DFT results

When NiCoRuSi₆ [P3m1, no. 156] (ε_biax = +1.5% in the (0001) plane) is calculated with LDA, the lattice parameter a is 3.852 Å, the lattice constant c is 9.360 Å, the crystal density is 5.345 g cm⁻³, the mean nearest-neighbor separation is 2.311 Å, the shortest Ru–neighbor distance in the first coordination shell is 2.375 Å and the distance from ruthenium to the furthest atom in its first coordination sphere is 2.466 Å. We ran rigid-ion Morse (force field) on NiO [Fm-3m] (remark: not the ground state) and found that its Hill shear modulus is 116.8 GPa, its polycrystalline Young's modulus (Hill) is 292.0 GPa, its single-crystal elastic constant C11 is 350.2 GPa, its single-crystal elastic constant C12 is 117.0 GPa, its single-crystal elastic constant C44 is 116.9 GPa and its νH is 0.250. Measurements on it find a shear modulus of 90.8 GPa (at 298 K, from the elastic constants), a Young's modulus of 231.9 GPa (single crystal, 298 K), a C11 of 271 GPa (298 K, ultrasonic), a C12 of 125 GPa (298 K, ultrasonic), a C44 of 105 GPa (NaCl-type, 296 K) and a Poisson's ratio of 0.28 (single crystal, 298 K). When rhombohedral perovskite NbKO₃ (under uniaxial strain of +0.5% in the [11-20] direction) is calculated with GW (G0W0@PBE), the theoretical electronic band gap is 3.73 eV. We ran GFN1-xTB (tight binding) on MoZrS₄ [P-6m2, no. 187] (ε_biax = -2.4% in the (0001) plane) (remark: doubtful: it relaxed to a cell whose proportions differ from the given one's by over 8%) and found that its atomic volume is 18.7 Å^3/atom. When a free-standing 2D crystal of WSSe (biaxially strained in plane by -1.6%) is calculated with Stillinger-Weber (force field) (remark: without LO-TO splitting), the highest optical phonon frequency at Γ is 482 cm-1. When ilmenite-type BiAgO₃ (under uniaxial strain of +3.6% in the [0001] direction) is calculated with LDA, the N(E) within ~0.2 eV of EF is 0.634 states/eV per atom. We ran PBE on rutile GeO₂ [P4₂/mnm, no. 136] (+1.5% (001) biaxial strain, out-of-plane dimension fixed) (remark: doubtful) and found that its ⟨ε∞⟩ is 4.735 and its polarization-averaged long-wavelength refractive index is 2.176. Measurements on unstrained GeO2 (P42/mnm) find an electronic permittivity of 4.4 (along c). Measurements on unstrained GeO2 (crystalline, 6-coordinated Ge, P42/mnm) find a refractive index of 2.016 (at 589 nm, mean over crystal directions if anisotropic). When Au3TaSe3S [R3m] is calculated with PBE, the mh* (harmonic average over directions) is 0.461 m_e, the Hill shear modulus is 16.31 GPa, the polycrystalline Young's modulus (Hill) is 41.66 GPa, the single-crystal elastic constant C11 is 51.14 GPa and the single-crystal elastic constant C12 is 18.93 GPa. When delafossite CuInO2 [R-3m] is calculated with r2SCAN (remark: without LO-TO splitting), the highest optical phonon frequency at Γ is 672 cm-1. Measurements on it find a highest zone-centre phonon of 678 cm⁻¹ (3-layer polytype, powder, Raman). When fcc Pd is calculated with PBEsol, the bulk modulus is 208 GPa. Experiment gives it a bulk modulus of 180.8 GPa (298 K, isothermal). We ran PBEsol on In₄Au [C2/m, no. 12] and found that its atomic volume is 24.1 Å^3/atom. We ran PBEsol on Ta3Mo3Si2C4 [P3m1] and found that its atomic volume is 12.2 Å^3/atom.